Calculated properties

[CHGNet 0.3.0 (machine-learned potential)] hexagonal SiC (P63/mmc), under uniaxial strain of +1% in the [11-20] direction (remark: without LO-TO splitting): ω_max(Γ) = 665 cm^-1 [experiment: unstrained SiC (3-layer polytype, F-43m): highest zone-centre phonon 795 cm⁻¹ (Raman)]